Simulation summary

* NbMoN2 [P-6m2], neutral N vacancy, 36-atom cell: r2SCAN+SOC density of states within about 0.4 eV of the Fermi level 0.357 states/eV per atom
* NbTe3 [P21/m]: TM density of states within about 0.4 eV of the Fermi level 0.501 states/eV per atom
* Sc3Ge4 [Cmcm], neutral Ge vacancy defect (next to 3 Ge and 6 Sc), 42-atom cell: r2SCAN+rVV10 density of states within about 0.4 eV of the Fermi level 0.396 states/eV per atom
* Mg3ZrIr4 [P4/mmm], Ru substituting for Ir, 1 in 16: HSE density of states within about 0.4 eV of the Fermi level 0.305 states/eV per atom
* Hf2GaC [R3m], neutral Hf on the Ga site, 28-atom cell: r²SCAN density of states within about 0.4 eV of the Fermi level 0.435 states/eV per atom
* Mo2Ir5Pt [Amm2], neutral Ir vacancy (site 2 of 3), 32-atom cell: r²SCAN density of states within about 0.4 eV of the Fermi level 0.707 states/eV per atom
* SrRhAs [P63/mmc]: HSE density of states within about 0.4 eV of the Fermi level 0.688 states/eV per atom
* LaFe2PN [Cmcm]: DFT-LDA density of states within about 0.4 eV of the Fermi level 0.805 states/eV per atom
* ScTi3Fe8 [R3m]: GGA-PBEsol (remark: doubtful) density of states within about 0.4 eV of the Fermi level 1.056 states/eV per atom, spin polarisation near the Fermi level -10.15 %, largest spin moment on one atom 1.671 μB
* Fe3Co [P4/nmm], neutral Fe vacancy defect (site 1 of 3), 32-atom cell: r²SCAN density of states within about 0.4 eV of the Fermi level 0.427 states/eV per atom, spin polarisation near the Fermi level -39.98 %, net spin moment of the cell 77.4 μB, largest spin moment on one atom 3.004 μB
* VMo7 [P4/mmm], Ta substituting for V, 1 in 4: vdW-DF3-opt1 density of states within about 0.4 eV of the Fermi level 0.579 states/eV per atom
* Mg2Sc3Zr [P4/mmm]: HSE density of states within about 0.4 eV of the Fermi level 0.719 states/eV per atom, shear modulus (Hill average) 38.60 GPa, Young's modulus (Hill average) 94.61 GPa, elastic constant C11 123.2 GPa, elastic constant C12 6.70 GPa, elastic constant C13 46.45 GPa
* tetragonal spinel ZnV2O4: r²SCAN density of states within about 0.4 eV of the Fermi level 0.457 states/eV per atom, largest spin moment on one atom 1.727 μB [experimental value: ordered moment 0.65 μB (for V, 1.8 K, neutron powder diffraction)]
* Ca2Pt3Sn [R-3m]: r²SCAN density of states within about 0.4 eV of the Fermi level 0.423 states/eV per atom
* Rh5Sn [Cmmm], neutral Rh vacancy defect (site 3 of 3), 36-atom cell: DFT-LDA density of states within about 0.4 eV of the Fermi level 1.239 states/eV per atom
* SrLaNiO4 [I4mm]: GGA-PBEsol density of states within about 0.4 eV of the Fermi level 0.194 states/eV per atom, largest spin moment on one atom 0.000 μB
* CeFe2P2 [I4/mmm], La substituting for Ce, 1 in 5: HSE density of states within about 0.4 eV of the Fermi level 0.403 states/eV per atom
* FeRu4CoAl6 [Amm2]: r2SCAN+rVV10 (remark: not the ground state) density of states within about 0.4 eV of the Fermi level 0.449 states/eV per atom, spin polarisation near the Fermi level -24.40 %, largest spin moment on one atom 2.507 μB
* YRh3B2 [P6/mmm]: GGA-PBEsol density of states within about 0.4 eV of the Fermi level 0.380 states/eV per atom
* ZrIrCo4 [F-43m], neutral Ir vacancy defect, 24-atom cell: GGA-PBEsol density of states within about 0.4 eV of the Fermi level 1.306 states/eV per atom, spin polarisation near the Fermi level -50.21 %, net spin moment of the cell 22.61 μB, largest spin moment on one atom 1.489 μB
* La2Ag4AlCdIn2 [P4mm]: r²SCAN density of states within about 0.4 eV of the Fermi level 0.630 states/eV per atom
* Sn4GeSi3 [P1], neutral Ge vacancy defect, 32-atom cell: vdW-DF-cx density of states within about 0.4 eV of the Fermi level 0.204 states/eV per atom
* NbNi2 [Fd-3m], Mn substituting for Ni, 1 in 16: HSE density of states within about 0.4 eV of the Fermi level 0.665 states/eV per atom, spin polarisation near the Fermi level 0.02 %, net spin moment of the cell 18.22 μB, largest spin moment on one atom 3.686 μB
* Zr4PtAg [P4/mmm]: HSE density of states within about 0.4 eV of the Fermi level 0.460 states/eV per atom